compound	symmetry	system	experiment	method	volume [Å³/atom]
CdSb<sub>2</sub>TiS<sub>6</sub>	R3, no. 146	-	-	PBEsol+U	22.2
AlBNP	P-6m2	at 2 GPa	-	PET-MAD-S 1.6+D3(BJ) (machine-learned potential)	14.4
chalcopyrite AlAgS<sub>2</sub>	-	-	volume 20.80 Å³/atom (diffraction)	MACE-MPA-0 (machine-learned potential)	21.8
NbCu<sub>2</sub>N<sub>2</sub>Br	P-6m2, no. 187	biaxial ε<sub>∥</sub> = +1.5%, (10-10) plane	-	PET-MAD-S 1.6 (machine-learned potential)	13.2
TaNb<sub>2</sub>TiSi<sub>4</sub>	Pmm2, no. 25	-	-	PBEsol	15.3
SnPbSeTe	P4/mmm, no. 123	-	-	PBE	32.2
AlGa<sub>3</sub>In<sub>2</sub>P<sub>6</sub>	Cm, no. 8	ε_[010] = +1.5%, uniaxial	-	GFN1-xTB (tight binding)	23.4
SnHfN<sub>2</sub>F<sub>2</sub>	P-4m2, no. 115	-	-	TPSS	11.9
NbHf<sub>4</sub>N<sub>5</sub>	I4/mmm, no. 139	-	-	PBE	11.5
NbLiO<sub>3</sub>	R3c, no. 161	external pressure of 12 GPa	NbLiO3 (R3c) at ambient pressure: volume 10.62 Å³/atom (300 K, diffraction)	PBEsol	9.7
CsHgMoS4	F-43m	-	-	r2SCAN	48.6
MoW	Cmme, no. 67	biaxial ε<sub>∥</sub> = +3%, (100) plane	-	EAM (force field)	16.4
ZnCu<sub>3</sub>NiCo<sub>3</sub>	P-6m2, no. 187	external pressure of 4 GPa	-	MACE-MPA-0 (machine-learned potential)	11.3
AlRhCu	Pmmm, no. 47	-	-	PET-OMat-S (machine-learned potential)	16.2
Mo<sub>4</sub>SSe<sub>7</sub>	Pm, no. 6	ε_[100] = -1%, uniaxial	-	rVV10	20.9
SnTi<sub>3</sub>C<sub>4</sub>	P-43m, no. 215	-	-	r2SCAN+SOC	13.8